First-principles data

Au₂InO₄ (I4₁/a, tetragonal) by HSE06 => formation energy from the elements -0.35 eV atom⁻¹
CaGa₂Se₂Te₂ (C2, monoclinic) by PET-OMAD-S (machine-learned potential) => bulk modulus K 14 GPa
LaAu₂Cu₂ (I4/mmm, tetragonal) by PET-OMat-S (machine-learned potential) (remark: without LO-TO splitting) => ω_max(Γ) 161 1/cm
paramontroseite VO2 (Pnma), -1.2% biaxial strain in the (010) plane by HSE06 (remark: doubtful) => calculated bandgap energy 1.19 eV [expt.: unstrained VO2 (P21/c): optical gap 0.6 eV (threshold of d-d transitions, optical absorption)]
TiV3C2 (P3m1) by mBEEF => calculated bandgap energy 0.00 eV
AgInI4 (I-4) by r2SCAN => lowest ω_opt(Γ) (< 0 if imaginary) 27.42 1/cm
MgSiF₆ (Fm3̄m, cubic) by LDA => average volume per atom 12.0 Å³/atom
GaBr₂I (P6₃/mmc, hexagonal) by MACE-MPA-0 (machine-learned potential) (remark: doubtful: it relaxed to a cell whose proportions differ from the given one's by over 8%) => formation energy from the elements -0.49 eV atom⁻¹
epsilon-CoSi, +3% uniaxial strain along [111] by HISS => total energy per atom referenced to zero strain 8.534 meV/atom, uniaxial stress (+ tensile, − compressive) 9.339 GPa
GdSnN (P4/nmm, tetragonal), at 0.5 GPa by r2SCAN (remark: without LO-TO splitting) => ω_max(Γ) 529 1/cm
KNaLi₂Se₂ (P4mm, tetragonal) by PBEsol (remark: doubtful) => hole conductivity effective mass (directional harmonic mean) 0.678 m_e
Pt3Al (Pm-3m), +1.6% biaxial strain in the (110) plane, other dimensions held by PBEsol (remark: without LO-TO splitting) => ω_max(Γ) 205 1/cm
Sc₄YAlN₆ (Amm2, orthorhombic) by PBEsol => average volume per atom 11.4 Å³/atom
CaLaIr (P3m1), on the lattice of SrLaIr by PET-MAD-S 1.6 (machine-learned potential) (remark: without LO-TO splitting) => ω_max(Γ) 178 1/cm
KAlO₂ (P3̄m1, trigonal) by r2SCAN => average volume per atom 11.2 Å³/atom [expt.: KAlO2 (Pbca): volume 14.35 Å³/atom (diffraction)]
BaSrMgAs₂ (Cmc2₁, orthorhombic) by HISS+SOC => calculated lowest direct bandgap 1.936 eV
CaClI (C2/m, monoclinic), +3% uniaxial strain along [001], other dimensions held by HSE06+D3 => mean distance to the closest neighbouring atom 2.894 Å, distance from calcium to the closest atom in its first coordination shell 2.762 Å, longest Ca bond length in the first coordination shell 2.776 Å
CaMgSe2 (R-3m), on the lattice of CaMgS2 by r2SCAN => mean distance to the closest neighbouring atom 2.689 Å, average of the 6 shortest interatomic distances from the Se site 2.728 Å
WPtAg (P4/nmm, tetragonal) by HSEsol => bulk modulus K 215 GPa
CsAgCdO₂ (C2/m, monoclinic) by HSE06 (remark: doubtful: it includes the strain energy of another functional's geometry) => formation energy from the elements -0.67 eV atom⁻¹
PdAlTe₄ (C2/m, monoclinic) by PBEsol => Debye temperature (elastic) 194.6 K
MgVO₃ (Cmcm, orthorhombic), -2% uniaxial strain along [001] by HISS => magnetic moment per atom 0.20 μ_B/atom
Nb₃MoS₈ (R3m, rhombohedral), -1.5% biaxial strain in the (0001) plane by GFN1-xTB (tight binding) (remark: doubtful: it relaxed to a cell whose proportions differ from the given one's by over 8%) => density of electronic states g(E) within roughly 0.4 eV on either side of the Fermi level 0.800 states/eV per atom, total energy per atom referenced to zero strain 3.896 meV/atom, mean in-plane normal stress in the tension-positive convention -2.674 GPa
Ba₂AuO₂F (R3̄m, rhombohedral) by PET-OMAD-S (machine-learned potential) (remark: without LO-TO splitting) => ω_max(Γ) 580 1/cm